{"compound": "SrCu₂GeS₄", "space_group": "P3₂21, trigonal", "method": "r2SCAN meta-GGA", "r2SCAN-BTE κl ∥ a at 300 K [W m-1 K-1]": 1.77, "phonon thermal conductivity along b at 300 K from r²SCAN Boltzmann transport calculations [W m-1 K-1]": 1.77, "κph ∥ c (300 K, BTE, r2SCAN) [W m-1 K-1]": 1.66, "Λ50 at 300 K (phonon BTE, r2SCAN) [nm]": 50.7, "isotopically pure average lattice thermal conductivity at 300 K (r2SCAN, BTE) [W m-1 K-1]": 1.74, "r2SCAN BTE 4ph share of heat-carrying phonon scattering at T = 300 K [%]": 8.0}
{"compound": "Fe13Ga3", "space_group": "Pm-3m", "method": "r2SCAN meta-GGA", "principal plasma energy ratio ħω_p,mid/ħω_p,max": 1, "solar absorptivity of a planar surface [%]": 37, "luminous transmittance in daylight (10 nm film) [%]": 25, "Q_LSP (−ε′/ε″) at 633 nm": 0.04, "optical reflectance for 633 nm light [%]": 51, "absolute reflectance anisotropy between polarizations at 633 nm [points]": 0}
{"compound": "Ag₂BeSiTe₄", "space_group": "I4̄, tetragonal", "method": "HSEsol", "remark": "without LO-TO splitting", "highest Γ-point phonon frequency [cm⁻¹]": 453}
{"compound": "RhSn", "space_group": "P213", "method": "r2SCAN meta-GGA", "modulus of rigidity (G) [GPa]": 63, "E [GPa]": 166}
{"compound": "copper zirconium telluride (Cu₄ZrTe₄)", "space_group": "P4̄3m, cubic", "method": "r2SCAN meta-GGA", "ρ [g/cm3]": 6.33, "energy above the convex hull of competing phases [meV per atom]": 58, "cohesive energy of the solid [eV atom⁻¹]": 3.74}
{"compound": "Pb₉(ClO₄)₂F₁₆", "space_group": "R3̄, rhombohedral", "method": "DD-r2SCANH with spin-orbit coupling", "theoretical electronic band gap [eV]": 7.44}
{"compound": "calcium zirconium oxide (Ca₃Zr₂O₇)", "space_group": "Cmc2₁, orthorhombic", "method": "G0W0 from r2SCAN (with r2SCAN's spin-orbit coupling added)", "theoretical direct QP gap (G₀W₀+SOC) [eV]": 6.45, "theoretical offset of the smallest direct gap above the band gap in G0W0 with SOC [eV]": 0.11}
{"compound": "Sr2Nb5O9", "space_group": "P4/mmm", "method": "r2SCAN meta-GGA", "lowest Γ-point optical vibrational wavenumber [cm⁻¹]": 67, "maximum zone-center phonon frequency without the nonanalytic correction [cm⁻¹]": 703}
{"compound": "indium tin sulfide (InSnS₃)", "space_group": "R3̄, rhombohedral", "method": "r2SCAN+rVV10", "bulk elastic modulus [GPa]": 38}
{"compound": "Th2S3-type Ti₂O₃", "space_group": "Pnma, orthorhombic", "method": "a fit to the RPA's screening (on r2SCAN's bands)", "range-separation parameter μ [Å⁻¹]": 1.50}
{"compound": "SnF4", "space_group": "I4/mmm", "method": "optB86b-vdW", "net spin moment [μB per atom]": 0.00}
{"compound": "ordered Mg₀.₂Hg₀.₄Cd₀.₄Te", "space_group": "I4̄m2, tetragonal", "method": "an optimally tuned hybrid (PBE-based)", "tuned short-range exact-exchange mixing parameter [%]": 30.4, "WF spread Ω for the orbital used to tune the hybrid [Å²]": 3.72}
{"compound": "lanthanum nitride (La₆N₅)", "space_group": "C2/m, monoclinic", "method": "r2SCAN+rVV10", "modulus of rigidity (G) [GPa]": 55, "E [GPa]": 139}
{"compound": "zirconium telluride (ZrTe₄)", "space_group": "P4/mcc, tetragonal", "method": "HSE06 hybrid DFT", "volume [Å³ per atom]": 31.8}
{"compound": "Zr4CN", "space_group": "Imma", "system": "(101) surface", "method": "DFT (PBEsol)", "γ_surf [J m-2]": 2.08}
{"compound": "niobium aluminum carbide (Nb₄AlC₃)", "space_group": "P6₃/mmc, hexagonal", "method": "r2SCAN meta-GGA", "formation energy per atom [eV atom⁻¹]": -0.65}
{"compound": "SrWN3", "space_group": "P21/c", "method": "r2SCAN+rVV10", "bulk elastic modulus [GPa]": 87}
{"compound": "gallium oxide (GaO)", "space_group": "Imm2, orthorhombic", "method": "r2SCAN meta-GGA", "formation energy per atom [eV atom⁻¹]": -1.73}
{"compound": "manganese copper antimonide (MnCuSb₂)", "space_group": "P3̄m1, trigonal", "system": "(011̄2) slab", "method": "r2SCAN meta-GGA", "γ_surf [J m-2]": 0.65}
{"compound": "chalcopyrite AgGaSe₂", "system": "temperature: 300", "method": "Boltzmann equation in PET-MAD, on a structure that the potential relaxed and DFT didn't", "MLIP-BTE ⟨κ_lat⟩ at 300 K [W m-1 K-1]": 0.93, "κL along the highest-κL direction (BTE, MLIP, 300 K) [W m-1 K-1]": 0.99, "LTC in the most thermally resistive direction at 300 K from the phonon Boltzmann equation with MLIP force constants [W m-1 K-1]": 0.81, "κph anisotropy ratio (max/min, 300 K, MLFF + BTE)": 1.22, "mean lattice contribution to the thermal conductivity at 300 K with all elements monoisotopic (Boltzmann equation, machine-learnt potential) [W m-1 K-1]": 0.94, "MLIP-predicted mean relative line width of the phonon modes at 300 K from the Peierls-Boltzmann equation [%]": 4.39, "experiment": "thermal conductivity = 1 W/(m K) (295 K)"}
{"compound": "ordered ZnTe₀.₈Se₀.₂", "space_group": "I4̄, tetragonal", "method": "r2SCAN+rVV10", "formation energy per atom [eV atom⁻¹]": -0.58}
{"compound": "spiroffite (Mn₂Te₃O₈)", "method": "r2SCAN+DMFT at 600 K with no U on the anions, paramagnetic, at long wavelengths", "long-wavelength index of refraction from dynamical mean-field theory": 2.107}
{"compound": "stannite Cu₂CdSnTe₄", "method": "r2SCAN+rVV10", "ρ [g/cm3]": 6.07, "energy above the convex hull of competing phases [meV per atom]": 12, "cohesive energy of the solid [eV atom⁻¹]": 3.13, "experiment": "density = 6.127 g/cm³ (stannite, 300 K, X-ray)"}
{"compound": "barium silver germanide (BaAgGe)", "space_group": "P6₃/mmc, hexagonal", "method": "r2SCAN meta-GGA", "bulk elastic modulus [GPa]": 46}